First-principles data

GGA-PBEsol gives In2CoSn (space group P63/mmc) (remark: doubtful: the cell is unstable against strain in DFT) an elastic stiffness c11 of 38.80 GPa, an elastic stiffness c12 of 152.6 GPa, an elastic stiffness c13 of 59.56 GPa, an elastic stiffness c33 of 86.31 GPa and an elastic stiffness c44 of 12.84 GPa.
LDA gives Zn2CdMg3O6 (space group P3m1) a directional harmonic mean hole mass ⟨1/mh*⟩⁻¹ of 0.799 m0.
GGA-PBEsol gives TlK2RbI4 (space group P2/m) a Voigt–Reuss–Hill shear modulus of 5.98 GPa, a Young's modulus (Voigt–Reuss–Hill average) of 15.57 GPa, a Poisson's ratio (Hill) of 0.303, a longitudinal acoustic velocity (polycrystalline average) of 2.257 km/s and a polycrystalline shear wave velocity of 1.200 km/s.
r²SCAN predicts that ScYO3 (space group P6_3/mmc) has a lowest ω_opt(Γ) (< 0 if imaginary) of 91.80 1/cm, a relative permittivity εr (electronic contribution, averaged over directions) of 3.945, a directionally averaged long-wavelength refractive index of 1.986 and an optical anisotropy Δn (ne − no) of 0.012.
LDA predicts that Cu2CaSnSe3S (space group Cm) has an average electron effective mass of 0.10 m0.
DD-PBE0+SOC gives PbAlO3 (space group P-31m) a calculated electronic band gap of 1.04 eV.
r²SCAN gives ScLaRb2S4 (space group P-3m1) a lowest ω_opt(Γ) (< 0 if imaginary) of 46.95 1/cm, a relative permittivity εr (electronic contribution, averaged over directions) of 4.747, a directionally averaged long-wavelength refractive index of 2.179 and an optical anisotropy Δn (ne − no) of -0.279.
HSE06 predicts that YLaO4 (space group P1) (+4.5% equibiaxial strain in (010), other strain components zero) has a calculated min. direct gap of 4.570 eV, a strain energy per atom of 38.25 meV atom⁻¹ and an average in-plane stress (tensile positive) of 8.524 GPa.
HSE06 predicts that Bi3AuPt (space group P2_1/m) (in the NiAuBi3 lattice) has an electronic DOS in a window of about ±0.2 eV centered on the Fermi energy of 0.357 states/eV per atom.
r²SCAN predicts that Pt5W (space group P-62m) ([1-100] axis strained uniaxially by +2%) has an electronic DOS in a window of about ±0.2 eV centered on the Fermi energy of 1.024 states/eV per atom, a strain energy per atom of 4.584 meV atom⁻¹ and a tension-positive uniaxial stress of 4.653 GPa.
HSE06 predicts that Zn7S3Te4 (space group Imm2) has a lowest ω_opt(Γ) (< 0 if imaginary) of 37.94 1/cm.
GGA-PBEsol predicts that HgRhZr2 (space group P4/mmm) (remark: doubtful: the cell is unstable against strain in DFT) has an elastic stiffness c11 of 110.4 GPa, an elastic stiffness c12 of 140.2 GPa, an elastic stiffness c13 of 142.3 GPa, an elastic stiffness c33 of 158.1 GPa and an elastic stiffness c44 of 25.32 GPa.
SevenNet-0 (machine-learned potential) predicts that Cr3Si (space group Fm-3m) ([001] axis strained uniaxially by -1.6%) has a lowest ω_opt(Γ) (< 0 if imaginary) of 60.41 1/cm.
r²SCAN predicts that BaAs2B2O7 (space group R32) (in the BaSb2B2O7 lattice) (remark: doubtful; without LO-TO splitting) has a top zone-centre optical mode of 1206 1/cm.
HSE03 predicts that TlNa2KBrCl3 (space group Pm) has an average volume per atom of 28.8 A^3/atom.
r²SCAN gives Nb3W4 (space group R-3m) an average volume per atom of 16.7 A^3/atom.
GGA-PBEsol predicts that Pb2Si3C3 (space group Pm) has an average volume per atom of 15.9 A^3/atom.
LDA gives Ga2TiIn (space group P4/mmm) a formation enthalpy of -0.23 eV atom⁻¹.
HSE12s gives In2Ag2TeS3 (space group C2) a calculated electronic band gap of 1.40 eV.
r²SCAN gives Ca3PBrI2 (space group Pm) (remark: without LO-TO splitting) a top zone-centre optical mode of 288 1/cm.
GGA-PBEsol predicts that BaPbTi2O6 (space group Pmm2) has a formation enthalpy of -2.81 eV atom⁻¹.
r²SCAN predicts that Mo2NbTiO6 (space group R3) has a ρ of 6.431 g cm⁻³, a ⟨dNN⟩ of 2.026 Å, an a of 4.996 Å, a unit-cell parameter c of 15.36 Å and a mean distance between the niobium site and the 6 closest atoms of 2.154 Å.
r2SCAN+SOC predicts that Ga2La2TeSe3 (space group Pm) has a calculated min. direct gap of 1.270 eV.
HSE06 predicts that Ga3In2Sb3As2 (space group R3m) has a calculated electronic band gap of 0.00 eV.
r²SCAN gives Li2HfO3 (space group Cmmm) (remark: without LO-TO splitting) a top zone-centre optical mode of 657 1/cm.
r2SCANh gives Bi4Sr3BaCs4 (space group I-42m) ((001) in-plane biaxial strain of -1.6%) a calculated min. direct gap of 1.509 eV.
SG4 gives CdSb2 (space group I4_122) ((110) in-plane biaxial strain of -0.75%) an average volume per atom of 29.9 A^3/atom.
rev-vdW-DF2 predicts that 3R-WSe2 ((0001) in-plane biaxial strain of -0.5%) has a strain energy per atom of 0.940 meV atom⁻¹ and an average in-plane stress (tensile positive) of -1.129 GPa.
r2SCAN+SOC gives Cd2Pb4Se5Te (space group P-3m1) ((0001) in-plane biaxial strain of +1.5%) a strain energy per atom of 3.082 meV atom⁻¹ and an average in-plane stress (tensile positive) of 1.160 GPa.
r2SCAN+D3(BJ)-ATM gives orthorhombic TaLaO4 ((010) in-plane biaxial strain of -3.6%) a relative permittivity εr (electronic contribution, averaged over directions) of 4.661 and a directionally averaged long-wavelength refractive index of 2.159. Measurements on unstrained TaLaO4 (monoclinic P21/c) find an electronic permittivity of 4.63 (ceramic, 300 K, infrared reflectivity fit).
HSE06 gives Pb3SnIr2 (space group Pn-3m) (+4.5% shear deformation between [001] and [110]) a shear stress of 1.063 GPa.
LDA predicts that Zn2Rh3Sb (space group P-3m1) ([11-20] axis strained uniaxially by +2%) has an electronic DOS in a window of about ±0.2 eV centered on the Fermi energy of 0.562 states/eV per atom.